Crystal  Symmetry  System  measured  Theory  Remark  Result
BiNi2InO6  R3  -  -  r²SCAN  -  formation energy -1.27 eV per atom
HgCd2Te2S  Cmc21  -  -  r2SCAN+rVV10  -  bulk modulus 48 GPa
Ce₃AsS₃  P2₁3  -  -  r²SCAN  -  volume 24.1 Å³ per atom
InSeS  P21/c  -  -  G0W0 from r2SCAN  -  calculated band gap by G0W0 2.07 eV
ZrSiO4  F-43m  -  -  HSE  -  calculated least direct gap 6.38 eV
stannite Cu₂MgSnSe₄  -  -  -  HSE  -  calculated least direct gap 0.98 eV; calculated band gap with spin-orbit coupling 0.90 eV
CdAlSbTe  Pmm2  no spin  -  r2SCAN+rVV10  -  formation energy -0.36 eV per atom
Bi₂I₄O₁₃  P2₁2₁2₁  -  -  r2SCAN+rVV10  -  formation energy -0.68 eV per atom
Mg₂₄Al₁₅SbN₃₂  P1  -  -  r2SCANh  -  calculated band gap with spin-orbit coupling 2.47 eV; density 3.30 g/cm³; energy above competing phases 150 meV/atom
ilmenite NaSbO₃  -  -  -  r²SCAN  -  shear modulus 42 GPa; Young's modulus 108 GPa
zinc-blende ZnSe  F4̄3m  (110) surface plane  electron affinity = 4.12 eV ((110) face, photoemission ionisation energy minus band gap), ionisation energy = 6.82 eV ((110) face, photothreshold)  r2SCAN+rVV10  -  semilocal electron affinity 4.07 eV; semilocal ionisation energy 5.94 eV
10H-ZnS  -  -  ZnS (zincblende, F-43m): band gap = 3.7 eV (300 K)  r²SCAN  -  calculated least direct gap 2.72 eV
NiIn₁₅Se₁₆S₈  Cm  -  -  r2SCAN+rVV10  -  bulk modulus 20 GPa
Cu₂HgSiSeS₃  Cm  -  -  r²SCAN  -  bulk modulus 76 GPa
Al₅C₃N  P6₃mc  (213̄0) surface plane  -  r²SCAN  -  surface energy 1.84 J/m²
ordered Hf₀.₈Zr₀.₂N  I4/m  dilute limit of Bi doping  -  r²SCAN  -  heat of solution of Bi on Zr's site 5.75 eV; heat of solution of Bi on Zr's site at saturation 5.75 eV; change of volume by one atom of Bi on Zr's site 8.9 Å³
Ti₆NbRh₅  Immm  (100) surface plane  -  r²SCAN  -  surface energy 2.16 J/m²
BaW2O6  C2/m  -  -  HSE  -  least vertical distance from the electrons' band to the next, near its edge, in HSE06, up to 5 eV 0.52 eV
ZnPtO3  R-3  -  -  r²SCAN  -  formation energy -1.01 eV per atom
Gd2NiO4  I4/mmm  -  -  r2SCAN+U+rVV10  -  largest atomic moment 6.83 μB; magnetisation 0.00 T; lead of parallel spins over the best other order -60 meV per magnetic atom
SrCoGe₃  I4mm  -  -  r2SCAN+rVV10  -  formation energy -0.38 eV per atom
MgGa₂GeN₄  Pmn2₁  ion: Cu, by: interstitial, directions: 1  -  HSE06 (on a learned potential's structures, which DFT didn't relax again where its forces were small, with any size correction from that potential's own relaxations, and in HSE06's lattice)  -  migration barrier for interstitial Cu along the easiest path, by HSE06 0.288 eV
Sr₃Nb₂O₈  R3̄m  (011̄5) surface plane  -  r²SCAN  a learned potential puts a cut that couldn't be used 0.07 J/m² lower; the crystal distorts in a learned potential  semilocal electron affinity 1.71 eV; semilocal ionisation energy 6.67 eV
Fe₇Ir  Im3̄m  (411) surface plane  -  r²SCAN  -  surface energy 2.65 J/m²
Ag₈Ga(BC₄N₄)₇(CN)₄  R3  no spin  -  r²SCAN  -  density 2.00 g/cm³; cohesive energy 5.51 eV/atom
YSBr  Pmmn  -  -  r2SCAN+D4  -  barrier to sliding 4.02 meV/Å²; barrier to sliding, at the harder gap if there are two 4.02 meV/Å²
KBa  R3̄m  (0001) surface plane  -  r²SCAN  -  surface energy 0.11 J/m²
Fe₂RhB₂  P4/mbm  (201) surface plane  -  r²SCAN  -  surface energy 2.10 J/m²
Cd₁₁Ti(CN₂)₁₂  C2/m  (331̄) surface plane  -  r²SCAN  -  surface energy 0.43 J/m²
Ba₈Cu₈O₁₉  P1  -  -  r²SCAN  -  volume 14.7 Å³ per atom
CsYZnTe₃  Cmcm  neutral V_Zn  -  r²SCAN  -  change of the net moment by a vacancy 0.00 μB
La₅Au₃  P6₃/mcm  -  -  r²SCAN  -  formation energy -0.66 eV per atom